Task: estimate the SevenNet-0 (machine-learned potential) result for LiSn2Br5 [P-1] (on the lattice of LiSn2Cl5) (remark: without LO-TO splitting).
Answer: maximum zone-center phonon frequency (no LO-TO splitting) 314 cm^-1

Task: estimate the HSE06+D3(BJ) result for orthorhombic copper germanate [Pmma, #51] (-1% uniaxial strain parallel to [010]) (remark: not the ground state; without LO-TO splitting).
Answer: maximum zone-center phonon frequency (no LO-TO splitting) 902 cm^-1
Experimentally, unstrained CuGeO3 (orthorhombic, Pmma) has a highest zone-centre phonon of 880 cm⁻¹ (powder, 300 K, FT-Raman spectroscopy).

Task: estimate the PBEsol result for Ba2CaS3 [Immm, #71] (remark: without LO-TO splitting).
Answer: maximum zone-center phonon frequency (no LO-TO splitting) 228 cm^-1

Task: estimate the PET-MAD-S 1.6 (machine-learned potential) result for LaScRu [P4/nmm, #129] (remark: doubtful: it relaxed to a cell whose proportions differ from the given one's by over 8%; without LO-TO splitting).
Answer: maximum zone-center phonon frequency (no LO-TO splitting) 222 cm^-1